Calculated properties

r²SCAN gives CsCl-type CoGa a volume of 11.6 Å³/atom. As measured, it has a volume of 11.98 Å³/atom (diffraction). PBEsol gives CuGaCl4 (Cmmm) a volume of 20.5 Å³/atom. Measurements on CuGaCl4 (P-42c) find a volume of 24.90 Å³/atom (288 K, diffraction). SevenNet-l3i5 (machine-learned potential) gives TiSnS4 (Imma) (at 4 GPa) a volume of 20.8 Å³/atom. PET-OMat-S (machine-learned potential) gives tin carbide (P63mc) a volume of 16.4 Å³/atom. LDA gives Pb2TiSnO6 (I4/m) a volume of 12.4 Å³/atom. r²SCAN predicts that MoRuN2 (P3m1) (at 5 GPa) has a volume of 10.0 Å³/atom. LDA predicts that CaZn3O4 (Amm2) has a volume of 13.0 Å³/atom. PET-OMAD-S (machine-learned potential) gives wurtzite AlSb (P63mc) a volume of 29.1 Å³/atom. Experiment gives AlSb (F-43m) a volume of 28.86 Å³/atom (diffraction). PBE predicts that Sc2RuBiO6 (R3) (-1.5% biaxial strain in the (0001) plane) has a volume of 12.7 Å³/atom. r²SCAN predicts that bismuth oxide (R-3c) has a volume of 16.2 Å³/atom. As measured, Bi2O3 (P-421c) has a volume of 16.88 Å³/atom (diffraction). r²SCAN gives Y2MnCoPb2 (P-4m2) (remark: doubtful) a volume of 23.5 Å³/atom. r²SCAN+D3(BJ) predicts that AlB5N5P (P3m1) has a volume of 10.2 Å³/atom. PBE predicts that HfZr2TaSi4 (Pmmm) (at 3 GPa) has a volume of 17.1 Å³/atom. r²SCAN predicts that SrBiSbO6 (P312) (at 20 GPa) has a volume of 12.9 Å³/atom. MACE-MPA-0 (machine-learned potential) gives Ru5Co (P-3m1) (-3% biaxial strain in the (0001) plane) a volume of 12.9 Å³/atom. PET-OMat-S (machine-learned potential) predicts that ordered Zr0.5Ti0.5Si (P21/m) has a volume of 16.4 Å³/atom. vdW-DF-cx predicts that rhombohedral barium titanate (R3m) (+2.4% biaxial strain in the (0001) plane) has a volume of 13.4 Å³/atom. Measurements on unstrained BaTiO3 (R3m) find a volume of 12.84 Å³/atom (diffraction). PET-OMAD-S (machine-learned potential) predicts that AlCu (P4/mmm) (+2% biaxial strain in the (110) plane) (remark: doubtful: it relaxed to a cell whose proportions differ from the given one's by over 8%) has a volume of 13.3 Å³/atom. In the lab, unstrained AlCu (C2/m) shows a volume of 14.03 Å³/atom (diffraction). PET-MAD-S 1.6 (machine-learned potential) predicts that Pb2SnS2Se (Imm2) (+2% uniaxial strain along [100]) has a volume of 27.2 Å³/atom. EAM (force field) predicts that TiWAl2 (P4/mmm) has a volume of 17.4 Å³/atom. PBEsol predicts that Zn2VAsO7 (C2/m) (C2/m order with 100% unlike pairs) has a volume of 12.0 Å³/atom. r²SCAN gives Ni2InBi (P4mm) (at 8 GPa) a volume of 16.5 Å³/atom. PBE gives TiN (P63/mmc) a volume of 9.7 Å³/atom. Experimentally, TiN (Fm-3m) has a volume of 9.49 Å³/atom (diffraction). r²SCAN gives delafossite copper scandium oxide (R-3m) a volume of 12.7 Å³/atom. Experimentally, it has a volume of 12.75 Å³/atom (diffraction).